{"formula": "SnCdO2", "sg": "P4mm, tetragonal", "xc": "HSE06@PBE", "calculated VBM–CBM gap [eV]": 1.10}
{"formula": "HfReS2Te2", "sg": "Imm2, orthorhombic", "case": "-2% (001) biaxial strain", "xc": "GGA-PBE", "distance from Hf to its farthest first-shell neighbor [Å]": 2.463, "ε⊥ (normal to the (001) plane) [%]": 2.001}
{"formula": "RuCoMnNi", "sg": "Pmmm, orthorhombic", "xc": "WC", "calculated VBM–CBM gap [eV]": 0.00}
{"formula": "TiV2NbO8", "sg": "Cmmm, orthorhombic", "case": "-1.2% (100) biaxial strain", "xc": "r²SCAN", "N(E) within ~0.4 eV of EF [states/eV per atom]": 0.290, "spin polarization around the Fermi energy [%]": 98.23, "maximum local spin moment [μB]": 1.128, "energy difference ΔE with respect to the unstrained lattice [meV/atom]": 5.999, "average in-plane normal stress (+ tensile, − compressive) [GPa]": -7.831}
{"formula": "HfTe2", "case": "atomically thin sheet, biaxial in-plane strain ε = +2%", "xc": "PW91", "energy difference ΔE with respect to the unstrained lattice [meV/atom]": 5.659, "mean in-plane 2D stress (positive = tensile) [N/m]": 1.110}
{"formula": "SrSnZr2O6", "sg": "P4/mmm, tetragonal", "xc": "GGA-PBE", "cell volume per atom [Å3/atom]": 14.5}
{"formula": "InGaNSb", "sg": "Pmm2, orthorhombic", "xc": "GGA-PBEsol", "bulk modulus [GPa]": 76}
{"formula": "SrTiO3", "sg": "P4mm, tetragonal", "xc": "HSEsol", "calculated minimum direct energy gap [eV]": 3.803, "experimental value": "SrTiO3 (Pm-3m): smallest direct gap 3.85 eV (spectroscopic ellipsometry at room temperature)"}